First-principles data

HISS run on interstitial fluorine in amorphous indium gallium oxide (In:Ga = 2:1), fluoride site at q = -1, F–In bond lengths 2.13, 2.25 and 2.45 Å, E_F at the CBM, referenced to ½F2 (remark: a learned potential made the glass; not checked against measurements; one site in one model) finished: E_f (q = -1) = -3.63 eV
r²SCAN with HSE06 band edges run on anosovite-type Ta3N5, substitutional Si impurity at the N site, Wyckoff position 8f, coordinated by 4 Ta at 2.12 Å on average, μ_Si − μ_Si(element) = -1.62 eV and μ_N − μ_N(element) = -1.02 eV (remark: a lower state may be missing; not checked against measurements) finished: formation energy E_f of the defect with charge +5 for a Fermi level at the top of the valence band = -4.48 eV, formation energy E_f of the defect with charge +3 for a Fermi level at the top of the valence band = -0.74 eV
ωB97M-V/SMD//B3LYP-D4 run on the aqueous cleavage of the Si-N bond of SiF3-NHSiH3 (a cluster model of silicon nitride) by water (helped by NH3), 3 further explicit waters, etchant at 1 mol/L, associative path (remark: this method missed its lab check; the change with temperature is unreliable; ωB97M-V's Si-N barriers are far below those from measured etch rates) finished: ΔG‡ at 80 °C (maximum rise in G from the reactants or any prior minimum) = 36.4 kJ mol⁻¹, log10 k (Eyring, per bond, k in s⁻¹, 80 °C, 1 M etchant) = 7.5
hybrid DFT (HSE06) run on ZB GaAs, Ru at an interstitial site, minimum-energy configuration at every charge state finished: E_f(strained) − E_f(unstrained) for q = +1 at E_F = E_VBM, hydrostatic ΔV/V_0 = -1.5% = 46 meV, E_f(strained) − E_f(unstrained) for q = +1 at E_F = E_VBM, hydrostatic ΔV/V_0 = +1.5% = -42 meV, strain-induced change in formation energy of the defect in charge state +1 with the Fermi level at the valence band maximum, most favourable orientation, (001) biaxial strain of -2% = 1 meV, strain-induced change in formation energy of the defect in charge state +1 with the Fermi level at the valence band maximum, most favourable orientation, (001) biaxial strain of +2% = -14 meV, E_form(ε = -1%) − E_form(ε = 0), uniaxial σ ∥ [110], q = +1, E_F = E_V, lowest-energy orientation = 40 meV, E_form(ε = +1%) − E_form(ε = 0), uniaxial σ ∥ [110], q = +1, E_F = E_V, lowest-energy orientation = -2 meV
optB88-vdW//rev-vdW-DF2 run on reaction Ru(tmm)(CO)3* → Ru(CH2C(CH)CH2)(CO)3* + H* on Ru(0001) precovered with 7.5 H per nm², 1.59 nm² cell, tmm: trimethylenemethane (remark: the same calculation in rev-vdW-DF2 missed its lab check on clean surfaces' barriers; an adsorbed state may be short-lived) finished: activation energy from the adsorbed reactant = 0.34 eV
LC-ωPBE-D3(BJ)/SMD//B3LYP-D4 run on scission by aqueous HF2⁻ of the Zr–N bond in a ZrF3-NHZr(OH)3 cluster modeling the oxidized surface of zirconium nitride, 3 additional explicit water molecules, 1 M etchant, pathway in which the metal first binds the incoming group (remark: this method missed its lab check; includes the metal's uptake of water; the metal may hold too few waters; forms with a further bridge, which can be much lower, were left out) finished: ΔG(separated reactants → product complex) at 25 °C = -304.3 kJ mol⁻¹
DFT (r2SCAN) run on c-Si, substitutional S impurity, charge state +1, 1 unpaired electron finished: on-site force constant of S along the softest direction = 4.4 eV/Å², middle eigenvalue of the on-site force-constant matrix of S = 4.4 eV/Å², on-site spring constant k_max of sulfur in the direction of greatest stiffness = 6.6 eV/Å²
rev-vdW-DF2 run on monoclinic CuF2 in P2_1/c, No. 14 (remark: open d shells are described poorly without a U; only collinear orders in a small cell were searched) finished: net moment m per formula unit = 0.00 Bohr magnetons, maximum on-site magnetic moment = 0.60 Bohr magnetons [observed: ordered moment = 0.75 μB (for Cu, at 1.9 K, by neutron diffraction, on a powder)]